Calculated properties

Compound & Space group & Method & Volume [Å³/atom] & experimental value \\
\hline
Zr$_3$Co$_4$Si$_4$ & I4/mmm, tetragonal & DFT-LDA & 13.6 & - \\
Cs$_3$GdLu$_2$O$_6$ & P6$_3$/mcm, hexagonal & r2SCAN meta-GGA & 18.1 & - \\
PaPt$_3$ & Pm$\bar{3}$m, cubic & r2SCAN meta-GGA & 18.1 & - \\
Ag$_3$Fe$_3$Ga$_2$Se$_8$ & P$\bar{4}$, tetragonal & r2SCAN meta-GGA & 24.1 & - \\
Ti3Pt2C2 & P-3m1 & r2SCAN meta-GGA & 12.6 & - \\
HfAuIn & F-43m & DFT-LDA & 21.2 & - \\
Cr2P4O13 & P21/c & r2SCAN+U & 11.9 & volume = 11.81 Å³/atom (diffraction) \\
Ba$_2$Sr$_4$AlSiO$_9$F & I$\bar{4}$, tetragonal & r2SCAN meta-GGA & 14.9 & - \\
Sr5CaSi2O10 & P21 & HSE06 hybrid DFT & 14.3 & - \\
Sr2ScAlO5 & Ima2 & r2SCAN meta-GGA & 13.7 & - \\
LaMgBi & P4/nmm & r2SCAN+rVV10 & 30.5 & - \\
ordered Mg$_{0.25}$Cd$_{0.75}$O & R$\bar{3}$m, rhombohedral & r2SCAN meta-GGA & 12.1 & - \\
Pd$_5$PbAs & P4/mmm, tetragonal & r2SCAN meta-GGA & 16.8 & - \\
HfSnN2 & R3m & r2SCAN meta-GGA & 16.1 & - \\
ordered In$_{0.5}$Ga$_{0.5}$Te & Pbca, orthorhombic & r2SCAN+rVV10 & 32.9 & - \\
Hf$_3$TiC$_2$N$_2$ & R$\bar{3}$m, rhombohedral & r2SCAN meta-GGA & 11.5 & - \\
SrAlSi & P-6m2 & r2SCAN meta-GGA & 24.9 & - \\
W7Sb16O48Te & P1 & r2SCANh & 14.0 & - \\
NaTh2S3 & C2/m & r2SCAN meta-GGA & 23.2 & - \\
Nb$_3$S$_2$ & I4/mmm, tetragonal & r2SCAN+D4 & 17.6 & - \\
Ga$_2$GeS & I$\bar{4}$2d, tetragonal & r2SCAN meta-GGA & 22.1 & - \\
Zr$_{13}$N$_{15}$ & C2/m, monoclinic & r2SCAN meta-GGA & 13.0 & - \\
W$_2$AlB$_2$ & Pmmn, orthorhombic & r2SCAN meta-GGA & 11.1 & - \\
PrAcAl$_2$O$_6$ & Fm$\bar{3}$m, cubic & r2SCAN meta-GGA & 11.1 & - \\